Computed values

formula & space group & system & measured & functional & remark & top zone-centre optical mode [cm⁻¹] \\
\hline
Au$_2$Nb$_3$ & I4/mmm & uniaxial [100] strain of +3% & - & DFT (r2SCAN) & without LO-TO splitting & 244 \\
Sb$_2$Se$_2$Te & R$\bar{3}$m & at 3 GPa & - & rev-vdW-DF2 & without LO-TO splitting & 196 \\
MoC & Cmcm & - & - & DFT-PBEsol & without LO-TO splitting & 564 \\
AuNi$_2$Sn$_2$ & P3m1 & - & - & MACE-MPA-0 (machine-learned potential) & without LO-TO splitting & 215 \\
CdHg$_5$S$_4$Te$_2$ & P3m1 & uniaxial [11$\bar{2}$0] strain of +2% & - & Stillinger-Weber (force field) & without LO-TO splitting & 355 \\
ordered MgTe$_{0.25}$Se$_{0.75}$ & Pm$\bar{3}$m & +2% (111) biaxial strain, out-of-plane dimension fixed & - & PBEsol+D3(BJ)-ATM & without LO-TO splitting & 273 \\
Ag$_2$Al$_2$La & I4/mmm & - & - & PBEsol+SOC & without LO-TO splitting & 343 \\
In$_2$Pt$_3$Ti & P4/mmm & - & - & MACE-MPA-0 (machine-learned potential) & doubtful: it relaxed to a cell whose proportions differ from the given one's by over 8%; without LO-TO splitting & 215 \\
BrCl$_3$Sn & Pmn2$_1$ & - & - & r2SCAN+D3(BJ) & without LO-TO splitting & 387 \\
In2TeS4 & C2/m & -0.75% biaxial strain in the (001) plane & - & DFT (LDA) & without LO-TO splitting & 350 \\
BaCd2S3 & Immm & on the lattice of BaSr2S3 & - & PET-OMat-S (machine-learned potential) & without LO-TO splitting & 214 \\
OPoSr$_2$ & P4/nmm & shear strain of +3% between the [001] and [110] directions & - & DFT-PBEsol & without LO-TO splitting & 382 \\
Al$_2$MgPt$_9$ & P$\bar{3}$m1 & in the Pt$_9$Al$_2$Ga lattice & - & DFT-PBEsol & without LO-TO splitting & 298 \\
AsGa$_2$InP$_2$ & Cm & - & - & DFT-PBEsol & without LO-TO splitting & 364 \\
cinnabar CdTe & P3121 & - & CdTe (F-43m): highest zone-centre phonon = 141 cm⁻¹ (Raman scattering) & PET-MAD-S 1.6 (machine-learned potential) & without LO-TO splitting & 159 \\
Be$_4$CdTe$_5$ & I$\bar{4}$m2 & uniaxial [001] strain of -1.6% & - & GFN1-xTB (tight binding) & without LO-TO splitting & 639 \\
BMg$_3$N$_3$ & P4/mmm & at 12 GPa & - & DFT-PBEsol & without LO-TO splitting & 1805 \\
CdHg$_2$S$_3$TeZn & Amm2 & shear strain of +2.25% between the [010] and [001] directions & - & Stillinger-Weber (force field) & without LO-TO splitting & 406 \\
Mg$_2$PbSeTe$_2$ & Cm & - & - & DFT-PBEsol & without LO-TO splitting & 285 \\
MgNb$_2$Rh$_3$ & P4/mmm & - & - & DFT-PBEsol & without LO-TO splitting & 298 \\
CsF$_5$RbSb & Amm2 & (100) biaxial strain, ε = -1.6% & - & DFT (r2SCAN) & without LO-TO splitting & 540 \\
Ba$_2$O$_6$SnTa & P4/mmm & uniaxial [110] strain of +0.75% & - & hybrid DFT (HSE06) & without LO-TO splitting & 643 \\
Al$_2$AsBi$_3$In$_2$ & R3m & - & - & PET-MAD-S 1.6 (machine-learned potential) & without LO-TO splitting & 346 \\
AlZn3GaSe6 & R3m & on the lattice of ScZn3GaSe6 & - & rVV10 & without LO-TO splitting & 315 \\
AlB2-type ZrB2 & P6/mmm & -2.4% uniaxial strain along [1-100], other dimensions held & - & DFT (r2SCAN) & without LO-TO splitting & 846 \\
MgTa$_2$Ti & P4/mmm & - & - & DFT (r2SCAN) & without LO-TO splitting & 252 \\
GaNbO$_4$ & P2$_1$2$_1$2 & - & - & PET-OMAD-S (machine-learned potential) & without LO-TO splitting & 804 \\
Co$_3$GaSc$_2$ & R$\bar{3}$m & at 10 GPa & - & DFT (r2SCAN) & without LO-TO splitting & 383 \\
BeAg2GeTe3Se & P1 & +3% biaxial strain in the (001) plane & - & DFT-PBEsol & without LO-TO splitting & 466 \\
Ag$_4$Nb & I4/m & - & - & hybrid DFT (HSE06) & without LO-TO splitting & 180 \\
Sn5Si3 & Cm & - & - & PET-OMAD-S (machine-learned potential) & without LO-TO splitting & 334 \\
Nb4B2SnTe & P-6m2 & -1.2% uniaxial strain along [11-20] & - & DFT (r2SCAN) & without LO-TO splitting & 628 \\